DFT results

Li2MgSiTe3Se (space group Pc) by HSE → theoretical least direct gap 2.54 eV, theoretical band gap with spin-orbit coupling 2.44 eV
Li2Mg3SnP4 (space group I-42m), start: r²SCAN by G0W0@r2SCAN → least direct gap by G0W0 from r2SCAN 2.67 eV, excess of the least direct gap over the band gap by G0W0 from r2SCAN 0.00 eV
BeO2Zn (space group No. 29) by G0W0@r2SCAN (with r2SCAN's spin-orbit coupling added) → theoretical least direct gap by G0W0 with spin-orbit coupling 5.56 eV, theoretical excess of the least direct gap over the band gap by G0W0 with spin-orbit coupling 0.00 eV
Ca7Mn8Si17O48 (space group P1), element: Mn by PBEsol+U+V → mean U by linear response 6.63 eV, mean V to the ligands by linear response 0.95 eV, d share of the valence-band top by PBEsol+U+V 1 %
Ni12Ge3Se2 (space group I-4m2) by r2SCAN+rVV10 → density 8.66 g/cm³, energy above competing phases 44 meV/atom, cohesive energy 4.74 eV/atom, states at Fermi level 0.42 per eV per atom
orthorhombic calcium silicon nitride by r2SCAN+rVV10 → volume 11.9 Å³ per atom; vs experiment: volume 12.11 Å³/atom (150 K, diffraction)
B3C26N3 (space group R3m) by HSE → theoretical least direct gap 0.59 eV
Rh2RuS4 (space group C2/m), (100) surface by r2SCAN+rVV10 → work function 5.50 eV
Cr2ZrTe4 (space group Cm) by r2SCAN+rVV10 → magnetic moment 1.12 μB per atom
As3GeMn4 (space group No. 221) by r²SCAN → density 6.11 g/cm³, energy above competing phases 88 meV/atom, cohesive energy 3.47 eV/atom, states at Fermi level 0.29 per eV per atom
BaCo2Ge2 (space group No. 139) by r²SCAN → density 6.59 g/cm³, energy above competing phases 53 meV/atom, cohesive energy 4.18 eV/atom, states at Fermi level 0.29 per eV per atom
BiGdO3 (space group No. 148) by r²SCAN → density 8.66 g/cm³, energy above competing phases 81 meV/atom, cohesive energy 5.42 eV/atom
Cs5Ge3 (space group No. 189) by a learned potential, on a structure that the potential relaxed and DFT didn't → volume by a learned potential, on a structure that it relaxed and DFT didn't 55.15 Å³ per atom, formation energy by a learned potential, on a structure that it relaxed and DFT didn't -0.047 eV per atom, energy above rivals by a learned potential, on a structure that it relaxed and DFT didn't 154 meV per atom
ordered Ga0.125Al0.875N (space group No. 8), (021) surface plane by r²SCAN → surface energy 2.36 J/m²
post-perovskite Fe2O3 (space group Cmcm) by HSE → volume 9.5 Å³ per atom; vs experiment: Fe2O3 (R-3c): volume 10.06 Å³/atom (diffraction)
spinel Li2Mn3O8Zn, (100) surface plane, different surface termination by r²SCAN (remark: may be polar) → surface energy 1.25 J/m²